Compound & Symmetry & System & Method & Remark & Result & observed \\
\hline
hexagonal Ga2S3 & P61, No. 169 & -2% biaxial strain in the (0001) plane & HSE06 hybrid DFT & - & calculated Eg 2.96 eV & unstrained Ga2S3 (Cc): band gap 3.2 eV \\
SrMgO4 & C2, No. 5 & - & DD-RSH-CAM & - & calculated Eg 7.40 eV & - \\
MgLu2Ag & Fm-3m, No. 225 & - & r2SCAN meta-GGA & - & mean free path of electrons at 300 K 5.040 nm & - \\
ZrPdGe & P63mc, No. 186 & - & r2SCAN meta-GGA & - & D_calc 8.423 g cm⁻³; average nearest-neighbor distance ⟨dNN⟩ 2.626 Å; unit cell dimension a 4.289 Å; c 6.688 Å; mean bond length between the Zr site and its 14 nearest neighbours 3.052 Å & - \\
monoclinic LiMnO2 & - & - & HSE06 hybrid DFT & not the ground state; without LO-TO splitting & top zone-centre optical mode 634 cm^-1 & LiMnO2 (Pmmn): highest zone-centre phonon 657 cm⁻¹ (powder, Raman) \\
SrPdP & I41md, No. 109 & - & r2SCAN meta-GGA & - & DOS within ~0.2 eV of EF 0.424 states/eV per atom & - \\
LaYNi8Ge2 & Immm, No. 71 & - & r²SCAN-L & - & DOS within ~0.4 eV of EF 0.665 states/eV per atom & - \\
KHI2 & I4/mcm & -1.5% biaxial strain in the (001) plane & r2SCAN meta-GGA & - & lowest q = 0 optical phonon frequency ν_opt (minus sign if imaginary) 28.58 cm^-1; average high-frequency dielectric constant 3.372; long-wavelength refractive index n∞ averaged over polarisation directions 1.836; linear birefringence (e-ray index minus o-ray index) -0.278 & - \\